Calculated properties

When La₄Sb₃ (#220) (-2.4% strain along [111], no Poisson relaxation) is calculated with PBE, the mean distance to the closest neighbouring atom is 3.200 Å, the shortest bond length from Sb to its first coordination sphere is 3.199 Å and the longest center-to-vertex distance in the Sb coordination polyhedron is 3.496 Å.

When Cu2TeSe (P-6m2) is calculated with PBEsol, the volume per atom is 18 Å^3/atom.

Experiment gives InN (F-43m) a highest zone-centre phonon of 457 cm⁻¹ (film, Raman scattering). We ran PBE on wurtzite InN (P63mc) (+2.25% shear strain between [11-20] and [0001]) (remark: without LO-TO splitting) and found that its maximum zone-center phonon frequency (no LO-TO splitting) is 539 cm⁻¹.

When MnNiP (#189) is calculated with LDA, the DOS within ~0.2 eV of EF is 0.681 states/eV per atom, the spin polarization near EF is -44.22 % and the maximum atom-resolved spin moment is 2.678 μB.